DFT results

PBEsol run on Sr2La2O2S3 (C2/m) finished: static relative permittivity = 13
PBEsol run on c-boron phosphide, uniaxial [110] strain of -1% finished: static relative permittivity = 9; vs lab value: unstrained BP (F-43m): static permittivity 11
PBEsol run on wurtzite magnesium selenide finished: static relative permittivity = 7
r2SCAN run on K2CdSnBr6 (R3, rhombohedral) finished: static relative permittivity = 17
PBEsol run on Ba2CN2BrI (Cm, monoclinic), P = 1.5 GPa finished: static relative permittivity = 9
r2SCAN run on CdAlAsSe (R3m, rhombohedral) finished: static relative permittivity = 10
r2SCAN run on CsHO (Cmc2_1, orthorhombic), lattice fixed to that of RbHO finished: static relative permittivity = 8
r2SCAN run on cubic zirconia (Fm-3m, cubic) finished: static relative permittivity = 40; vs lab value: static permittivity 29.3 (cubic)